Computed values

Calculations on HoTiGe (space group P4/nmm) with GGA-PBEsol yield a length of lattice vector a of 4.016 Å, a length of lattice vector c of 7.602 Å, a density of 7.730 g/cm³, an average nearest-neighbour interatomic distance of 2.790 Å and a mean nearest-neighbour (NN) distance of holmium for a coordination number of 9 of 3.120 Å. In experiments on it, a = 4.015, c = 7.557 Å (diffraction).
With r²SCAN, we obtain for VAu2 (space group C2/m) a length of lattice vector a of 4.834 Å, a b of 8.477 Å, a length of lattice vector c of 4.871 Å, a density of 15.27 g/cm³, an average nearest-neighbour interatomic distance of 2.593 Å and an angle between the a and c axes of the conventional cell of 104.2 °.
With r²SCAN, we obtain for TaMoCr2C2 (space group Pm) a length of lattice vector a of 4.614 Å, a b of 2.943 Å, a length of lattice vector c of 5.073 Å, a density of 9.794 g/cm³, an average nearest-neighbour interatomic distance of 2.026 Å and an angle between the a and c axes of the conventional cell of 94.80 °.
With GGA-PBEsol, we obtain for GdRh3C (space group Pm-3m) a length of lattice vector a of 4.135 Å, a density of 11.23 g/cm³, an average nearest-neighbour interatomic distance of 2.239 Å and a mean nearest-neighbour (NN) distance of rhodium for a coordination number of 2 of 2.067 Å. Experimentally, it has a = 4.148 Å (cubic perovskite, powder XRD).
With r²SCAN, we obtain for InN (space group F-43m) a length of lattice vector a of 5.004 Å, a density of 6.828 g/cm³, an average nearest-neighbour interatomic distance of 2.167 Å and a mean nearest-neighbour (NN) distance of indium for a coordination number of 4 of 2.167 Å. When it is measured, a = 4.98 Å (3C, 298 K) and the density is 6.97 g/cm³ (cubic, X-ray).
Calculations on Ni3Sn (space group Pmmn) with r²SCAN yield a length of lattice vector a of 4.230 Å, a b of 5.288 Å, a length of lattice vector c of 4.494 Å, a density of 9.739 g/cm³, an average nearest-neighbour interatomic distance of 2.533 Å and a mean nearest-neighbour (NN) distance of nickel for a coordination number of 12 of 2.607 Å.
With r²SCAN, we obtain for TaAl2 (space group Pnma) a length of lattice vector a of 5.671 Å, a b of 3.827 Å, a length of lattice vector c of 8.845 Å, a density of 8.129 g/cm³, an average nearest-neighbour interatomic distance of 2.685 Å and a mean nearest-neighbour (NN) distance of aluminum for a coordination number of 12 of 2.834 Å.
With r²SCAN, we obtain for MoPt2-type VPt2 a length of lattice vector a of 2.720 Å, a b of 3.795 Å, a length of lattice vector c of 8.370 Å, a density of 16.95 g/cm³, an average nearest-neighbour interatomic distance of 2.688 Å and a mean nearest-neighbour (NN) distance of platinum for a coordination number of 12 of 2.737 Å. Experimentally, it has a = 2.724 Å (X-ray powder diffraction, on the paper's own axes).
With GGA-PBEsol, we obtain for OsCoSn4 (space group I422) a length of lattice vector a of 6.381 Å, a length of lattice vector c of 5.494 Å, a density of 10.75 g/cm³, an average nearest-neighbour interatomic distance of 2.755 Å and a mean nearest-neighbour (NN) distance of cobalt for a coordination number of 10 of 2.756 Å.
Calculations on stannous oxide (space group Pmn21) with r²SCAN+rVV10 yield a length of lattice vector a of 3.312 Å, a b of 5.769 Å, a length of lattice vector c of 3.954 Å, a density of 5.922 g/cm³, an average nearest-neighbour interatomic distance of 2.124 Å and a mean nearest-neighbour (NN) distance of tin for a coordination number of 3 of 2.132 Å. In experiments on SnO (P4/nmm), the density is 6.45 g/cm³ (given as specific gravity).
With GGA-PBEsol, we obtain for FePtMn2Ni4 (space group Amm2) a length of lattice vector a of 4.177 Å, a b of 5.156 Å, a length of lattice vector c of 8.758 Å, a density of 10.49 g/cm³, an average nearest-neighbour interatomic distance of 2.499 Å and a mean nearest-neighbour (NN) distance of nickel for a coordination number of 12 of 2.552 Å.
With r²SCAN, we obtain for Heusler TaCo2Al a length of lattice vector a of 5.921 Å, a density of 10.42 g/cm³, an average nearest-neighbour interatomic distance of 2.564 Å and a mean nearest-neighbour (NN) distance of cobalt for a coordination number of 8 of 2.564 Å. Experiment gives TaCo2Al (Fm-3m) a = 5.93 Å.
Calculations on Hf2CrZn (space group P4/mmm) with r²SCAN yield a length of lattice vector a of 3.259 Å, a length of lattice vector c of 6.481 Å, a density of 11.45 g/cm³, an average nearest-neighbour interatomic distance of 2.786 Å and a mean nearest-neighbour (NN) distance of zinc for a coordination number of 14 of 3.042 Å.
Calculations on tungsten diboride (space group R-3m) with r²SCAN yield a length of lattice vector a of 2.928 Å, a length of lattice vector c of 11.56 Å, a density of 11.92 g/cm³, an average nearest-neighbour interatomic distance of 1.955 Å and a mean nearest-neighbour (NN) distance of boron for a coordination number of 3 of 1.809 Å. When WB2 (hexagonal) is measured, the density is 12.75 g/cm³.
With HSE, we obtain for CaPb2Te3 (space group Immm) a length of lattice vector a of 4.581 Å, a b of 6.473 Å, a length of lattice vector c of 13.78 Å, a density of 6.807 g/cm³, an average nearest-neighbour interatomic distance of 3.223 Å and a mean nearest-neighbour (NN) distance of tellurium for a coordination number of 6 of 3.241 Å.
With r²SCAN+D3(BJ), we obtain for a sheet of TaS2 a length of lattice vector a of 3.328 Å, an average nearest-neighbour interatomic distance of 2.470 Å and a thickness t measured between outermost atomic centres of 3.104 Å.